Benchmark for gamma-S3O9

Volume: calculated: r²SCAN+rVV10 13.5 Å³/atom | lab: 14.34 Å³/atom (diffraction); 14.49 Å³/atom (diffraction)
Formation energy: calculated: r²SCAN+rVV10 -1.155 eV/atom | lab: -447.4 kJ/mol for SO3, or -1.159 eV/atom (formation enthalpy, γ, single crystal, 298 K); -109.34 kcal/mol for SO3, or -1.1854 eV/atom (formation enthalpy, γ, 298 K); -106 kcal/mol for SO3, or -1.15 eV/atom (formation enthalpy, γ)
Density: calculated: r²SCAN+rVV10 2.46 g/cm³ | lab: 2290 kg/m³, or 2.29 g/cm³ (gamma, 263 K)